[PET-OMat-S (machine-learned potential)] Hg6Mg2S5Se3 in P3m1, trigonal: bulk modulus K = 47 GPa
[DFT (PBEsol)] GaHf2N in R-3m, rhombohedral, -1% uniaxial strain along [11-20]: V/N = 15.0 Å³ per atom
[HSE06 hybrid DFT] Y8AsP3Sb4 in I4/mmm, tetragonal (remark: doubtful: it includes the strain energy of another functional's geometry): formation energy = -1.53 eV/atom
[DFT-LDA] Cr3MnSe8 in R-3m: density of electronic states g(E) within roughly 0.4 eV on either side of the Fermi level = 0.622 states/eV per atom, spin polarization near the Fermi level = 59.20 %, largest local spin magnetic moment μ_spin = 2.828 Bohr magnetons
[PBEsol+DMFT] Na2SiMoN4 in I-4, tetragonal, +4.5% biaxial strain in the (001) plane: maximum long-time d-shell magnetic moment in the paramagnetic phase = 0.000 Bohr magnetons, maximum short-time (τ = 0) d-shell moment = 1.653 Bohr magnetons
[r2SCAN meta-GGA] MgCa2GeN in P4/mmm, tetragonal: bulk modulus K = 67 GPa
[DFT-LDA] AlRbS2 in P42/m, tetragonal: V/N = 34.4 Å³ per atom
[AK13] GaMnNO in Pca21, orthorhombic (remark: not the ground state; doubtful): refractive index n (λ = 589 nm) = 2.139
[r2SCAN+D3(BJ)] C8H4Cl2N2 in C2/c, monoclinic: V/N = 12.0 Å³ per atom; vs lab value: volume = 12.25 Å³/atom (120 K, diffraction)
[PET-MAD-S 1.6+D3(BJ) (machine-learned potential)] CS2 in P42/mnm, at 1.5 GPa: V/N = 22.0 Å³ per atom
[r2SCAN meta-GGA] NbTaPtTe6 in Cm, monoclinic, +3% biaxial strain in the (001) plane: density of electronic states g(E) within roughly 0.2 eV on either side of the Fermi level = 0.243 states/eV per atom
[HSE06@PBE] Y4SiO8 in C2/m, monoclinic: calculated energy band gap = 5.15 eV
[r2SCAN meta-GGA] Ir2Ta in Fd-3m, cubic: theoretical density = 19.75 g/cm3, average nearest-neighbor distance = 2.709 Å, a-axis lattice constant = 7.245 Å, mean Ir-site bond distance (CN = 6) = 2.562 Å
[DFT (PBEsol)] CuYGeS3 in P21/m, monoclinic, on the lattice of YCuSnS3: arithmetic mean of the Voigt and Reuss shear moduli = 18.56 GPa, VRH-averaged elastic modulus E = 47.87 GPa, Poisson's ratio νH in the Hill approximation = 0.290, longitudinal wave speed cL in a polycrystal = 3.822 km/s, transverse acoustic velocity vT in polycrystalline form = 2.078 km/s
[BEEF-vdW] CuAsSe4 in C2/m, +5.4% shear strain between [100] and [010]: calculated energy band gap = 0.00 eV
[DFT (PBEsol)] ordered Cd0.75Zn0.25O in Cmmm, orthorhombic: formation energy = -1.11 eV/atom
[r2SCAN meta-GGA] Tl2HCl in P4/mmm: bulk modulus K = 22 GPa
[r2SCAN meta-GGA] SrGeP2O8 in C2/m, monoclinic, +2.4% biaxial strain in the (001) plane: calculated energy band gap = 4.78 eV
[DFT (PBEsol)] Au4Ti in Pnma, orthorhombic: lowest q = 0 optical phonon frequency ν_opt (minus sign if imaginary) = 35.22 cm-1
[mBEEF] Ca2N2I in C2/c, monoclinic (remark: doubtful: it includes the strain energy of another functional's geometry): formation energy = -1.03 eV/atom
[HSE06 hybrid DFT] AgHf2 in Cmmm, orthorhombic: formation energy = 0.22 eV/atom
[DFT (PBEsol)] Fe3Al2Sn in P-3m1: bulk modulus K = 188 GPa
[DFT (PBEsol)] GaIn2As3 in C2/m, monoclinic: formation energy = -0.04 eV/atom
[HSE06 hybrid DFT] Ag2HgSiS4 in Pmn21, -3% biaxial strain in the (001) plane: calculated energy band gap = 1.71 eV
[PET-OMat-S (machine-learned potential)] Au5Cr3 in Cmmm, orthorhombic, +3% biaxial strain in the (001) plane (remark: not the ground state): V/N = 17.6 Å³ per atom
[r2SCAN meta-GGA] MgZn4SSe4 in R3m, +0.75% biaxial strain in the (10-10) plane: V/N = 22.9 Å³ per atom
[r2SCAN meta-GGA] Ir3Cr in Pm-3m, cubic, -0.75% uniaxial strain along [111]: density of electronic states g(E) within roughly 0.2 eV on either side of the Fermi level = 0.660 states/eV per atom, average Fermi velocity = 6.136 10⁵ m/s, spin polarization near the Fermi level = 41.14 %, largest local spin magnetic moment μ_spin = 2.368 Bohr magnetons, energy relative to the unstrained structure = 1.545 meV/atom, uniaxial stress (+ tensile, − compressive) = -4.842 GPa
[PBEsol+DMFT] MgZr2Mo in P4/mmm, +2.25% uniaxial strain along [001]: maximum long-time d-shell magnetic moment in the paramagnetic phase = 0.130 Bohr magnetons, maximum short-time (τ = 0) d-shell moment = 1.722 Bohr magnetons, mass enhancement m*/m = 1.041
[SevenNet-0 (machine-learned potential)] Ta3NaRb2Se9 in P-3m1, trigonal (remark: without LO-TO splitting): highest phonon wavenumber at q = 0 (without LO–TO splitting) = 218 cm-1
[DFT (PBEsol)] Al3Ru2Mn in P4/mmm, tetragonal: bulk modulus K = 174 GPa
[r2SCAN meta-GGA] ZrSrSb2 in R-3m, rhombohedral: a-axis lattice constant = 4.307 Å, unit-cell edge length c = 22.77 Å, theoretical density = 5.753 g/cm3, average nearest-neighbor distance = 3.053 Å
[r2SCAN+rVV10] HgKPS4 in I-4, tetragonal (remark: doubtful: it relaxed to a cell whose proportions differ from the given one's by over 8%): formation energy = -0.60 eV/atom